DFT results

Calculations on ordered Cd$_{0.5}$Hg$_{0.5}$Se$_{0.25}$Te$_{0.75}$ [Ima2, orthorhombic] with r2SCAN meta-GGA yield a V/N of 33.9 Å^3/atom.

With GGA-PBEsol, we obtain for NiTiGe [P$\bar{6}$2m, hexagonal] a V/N of 13.5 Å^3/atom.

Calculations on LaB4C4 [P-6m2] with DFT-LDA yield a V/N of 12.5 Å^3/atom.

Calculations on Fe2TlTe3 [Cmcm] (spins parallel) with MS0 (remark: doubtful) yield a V/N of 27.9 Å^3/atom.

Calculations on Bi2SbS2 [C2/m] (+3% biaxial strain in the (001) plane) with r2SCAN meta-GGA yield a V/N of 30.1 Å^3/atom.

With HSEsol, we obtain for Sn$_7$Gd$_3$ [Cmmm, orthorhombic] a V/N of 25.4 Å^3/atom. In experiments on it, the volume is 25.91 Å³/atom (diffraction).

Calculations on V$_2$Nb$_2$Ti$_3$N$_7$ [R3m, rhombohedral] with GFN1-xTB (tight binding) yield a V/N of 8.3 Å^3/atom.

With GGA-PBEsol, we obtain for PbRu2S6 [P-31m] a V/N of 18.3 Å^3/atom.

With SevenNet-l3i5 (machine-learned potential), we obtain for Ga$_4$NiRu$_2$Y [R$\bar{3}$m, rhombohedral] a V/N of 16.0 Å^3/atom.

With PET-OMat-S (machine-learned potential), we obtain for Au$_4$B [R$\bar{3}$m, rhombohedral] a V/N of 16.6 Å^3/atom.

With GGA-PBEsol, we obtain for Ti2AlC MAX phase [P63/mmc] a V/N of 13.6 Å^3/atom.

With HSE06+D3, we obtain for C$_6$H$_8$N$_2$O$_2$ [P2$_1$/c, monoclinic] a V/N of 8.6 Å^3/atom. Experiment gives C6H8N2O2 (P21/c) a volume of 9.13 Å³/atom (100 K, diffraction).

Calculations on Ni$_7$W [P$\bar{6}$m2, hexagonal] (+3% axial strain in the [1$\bar{1}$00] direction) with EAM (force field) yield a V/N of 11.6 Å^3/atom.

Calculations on GaInCdGeN$_4$ [I$\bar{4}$, tetragonal] (-3% axial strain in the [100] direction) with MACE-MPA-0 (machine-learned potential) yield a V/N of 13.5 Å^3/atom.

Calculations on Pt$_2$SnS$_3$Se$_3$ [P3m1, trigonal] with SCAN+rVV10 yield a V/N of 21.4 Å^3/atom.

With GGA-PBEsol, we obtain for AgInS2 [R-3m] (at 4 GPa) a V/N of 18.3 Å^3/atom. Measurements on AgInS2 (R-3m) at ambient pressure find a volume of 19.76 Å³/atom (diffraction).

With r2SCAN meta-GGA, we obtain for ordered PbS$_{0.5}$Te$_{0.5}$ [C2/m, monoclinic] a V/N of 30.5 Å^3/atom.

With r2SCAN meta-GGA, we obtain for GaCrMn$_2$O$_6$ [R3, rhombohedral] a V/N of 9.9 Å^3/atom.

With r2SCAN meta-GGA, we obtain for Cd5S4Se [I4/m] a V/N of 20.9 Å^3/atom.

With r2SCAN meta-GGA, we obtain for Ga$_2$InPd$_2$RuMg$_3$ [Amm2, orthorhombic] a V/N of 16.9 Å^3/atom.

With PET-OMAD-S (machine-learned potential), we obtain for Si$_5$S$_6$ [C2/m, monoclinic] (-1.6% axial strain in the [100] direction) a V/N of 16.7 Å^3/atom.

Calculations on BiIrTi$_6$ [Pm$\bar{3}$, cubic] (external pressure of 3 GPa) with r2SCAN meta-GGA yield a V/N of 16.6 Å^3/atom.

Calculations on TaPt3Se8 [C2/m] (+1.6% uniaxial strain along [001]) with HSE06+D3(BJ) yield a V/N of 20.4 Å^3/atom.

Calculations on BaSbH [P1, triclinic] with GGA-PBEsol yield a V/N of 27.7 Å^3/atom.

With MACE-MPA-0 (machine-learned potential), we obtain for Al$_4$CuNi$_2$ [R$\bar{3}$m, rhombohedral] a V/N of 15.3 Å^3/atom.

Calculations on PbSn4S5 [I4] with r2SCAN meta-GGA yield a V/N of 25.3 Å^3/atom.

Calculations on C$_{16}$H$_{14}$IN$_3$S$_2$ [P1, triclinic] (external pressure of 3 GPa) with r²SCAN+D3(BJ)-ATM yield a V/N of 9.6 Å^3/atom.

With r2SCAN meta-GGA, we obtain for YAg2Ga2 [I4/mmm] (at 7.5 GPa) a V/N of 18.2 Å^3/atom.

With r²SCAN+D3(BJ), we obtain for C$_6$H$_3$Cl$_3$ [C2/c, monoclinic] (under biaxial strain of -0.8% in the (001) plane) a V/N of 14.3 Å^3/atom.

With r2SCAN meta-GGA, we obtain for Ag$_3$AsO$_3$ [R3c, rhombohedral] a V/N of 14.2 Å^3/atom.

Calculations on ordered MgAs$_{0.5}$P$_{3.5}$ [P1, triclinic] (-3% axial strain in the [001] direction) with PET-OMAD-S (machine-learned potential) yield a V/N of 19.4 Å^3/atom.

Calculations on La2SiO5 [C2/c] (-1.5% biaxial strain in the (001) plane) with GGA-PBEsol yield a V/N of 15.8 Å^3/atom.